Calculated properties

r2SCAN meta-GGA predicts that scheelite-type ZnCaF4 has a formation energy of -3.4 eV/atom.
r2SCAN meta-GGA gives orthorhombic calcium titanium oxide Ca3Ti2O7 (Cmc2_1, No. 36) a formation energy of -3.4 eV/atom. In the lab, it shows a formation enthalpy of -3950.5 kJ/mol, or -3.412 eV/atom (298 K).
r2SCAN meta-GGA predicts that monoclinic AuPd3La3PbO10 (Pm, No. 6) has a formation energy of -2.0 eV/atom.
r2SCAN+rVV10 gives trigonal Nb3TeBr4Cl3 (P3m1, No. 156) a formation energy of -1.3 eV/atom.
r2SCAN meta-GGA predicts that orthorhombic NiTeS (Pnma, No. 62) has a formation energy of -0.3 eV/atom.
r2SCAN meta-GGA gives tetragonal zirconium niobium carbide ZrNb2C3 (I4/mmm, No. 139) a formation energy of -0.7 eV/atom.
r2SCAN+rVV10 predicts that rhombohedral TlSbTe2 (thallium antimony ditelluride) (R-3m, No. 166) has a formation energy of -0.2 eV/atom.
r2SCAN+rVV10 gives cubic V2SiS4 (Fd-3m, No. 227) a formation energy of -1.0 eV/atom.
DFT (PBEsol) gives monoclinic Y3CS (C2, No. 5) a formation energy of -1.1 eV/atom.
r2SCAN+rVV10 predicts that tetragonal Cs3As6P (P4_1, No. 76) has a formation energy of -0.5 eV/atom.
rev-vdW-DF2 gives monoclinic Bi2AsS2 (C2/m, No. 12) a formation energy of -0.3 eV/atom.
r2SCAN meta-GGA gives rhombohedral ordered LuI0.5Br2.5 (R3m, No. 160) a formation energy of -2.0 eV/atom.
r2SCAN meta-GGA predicts that Mg2VO3 (P-3m1) has a formation energy of -2.7 eV/atom.
r2SCAN+rVV10 predicts that tetragonal Ag3GeS4 (I-42m, No. 121) has a formation energy of -0.2 eV/atom.
r2SCAN meta-GGA predicts that tetragonal intermetallic Sc2TaPt9 (P4/mmm, No. 123) has a formation energy of -1.0 eV/atom.
r2SCAN meta-GGA gives tetragonal WBi4O8Te (P-42m, No. 111) a formation energy of -1.4 eV/atom.
r2SCAN meta-GGA gives cubic cesium lead oxide Cs2Pb2O3 (I2_13, No. 199) a formation energy of -1.4 eV/atom.
r2SCAN+U predicts that monoclinic strontium copper oxide Sr4Cu2O7 (C2/m, No. 12) has a formation energy of -2.2 eV/atom.
r2SCAN meta-GGA predicts that orthorhombic Cu2O3 (copper sesquioxide) (Fdd2, No. 43) has a formation energy of -0.5 eV/atom.
r2SCAN meta-GGA gives rhombohedral sodium calcium nitride Na5Ca2N (R-3m, No. 166) a formation energy of -0.3 eV/atom.
HSE06 hybrid DFT gives CeHfO4 (P2/c) a formation energy of -3.5 eV/atom.
r2SCAN+rVV10 predicts that monoclinic C2O2F6 (C2, No. 5) has a formation energy of -1.6 eV/atom.
r2SCAN meta-GGA predicts that NaIO3 (Pnma) has a formation energy of -1.0 eV/atom. Experiment gives it a formation enthalpy of -481.8 kJ/mol, or -0.9987 eV/atom (298.15 K, National Bureau of Standards evaluation of thermochemical measurements).
r2SCAN+rVV10 gives rhombohedral CaBrF (calcium fluoride bromide) (R-3m, No. 166) a formation energy of -3.3 eV/atom.
r2SCAN+rVV10 gives rock-salt SnAs (Fm-3m) a formation energy of -0.1 eV/atom.
r2SCAN meta-GGA gives orthorhombic YB2C4 (Cmmm, No. 65) a formation energy of -0.3 eV/atom.
r2SCAN+rVV10 predicts that CaO2 (P3121) has a formation energy of -2.2 eV/atom. Measurements on CaO2 (CaC2 type, I4/mmm) find a formation enthalpy of -157.5 kcal/mol (298 K).
r2SCAN+rVV10 predicts that ThNi2Sn2 (P4/nmm) has a formation energy of -0.6 eV/atom.
r2SCAN+U predicts that monoclinic VTaLaBaO6 (Pc, No. 7) has a formation energy of -3.3 eV/atom.
r2SCAN+U gives rhombohedral Nb3Ti3Fe2Ba7KO24 (R3m, No. 160) a formation energy of -3.1 eV/atom.
r2SCAN meta-GGA predicts that DyHf3Ir2 (Pmc21) has a formation energy of -0.8 eV/atom.
HSE06+D3 predicts that tetragonal Sn(BF4)2 (tin(II) fluoroborate) (I-4, No. 82) has a formation energy of -2.8 eV/atom.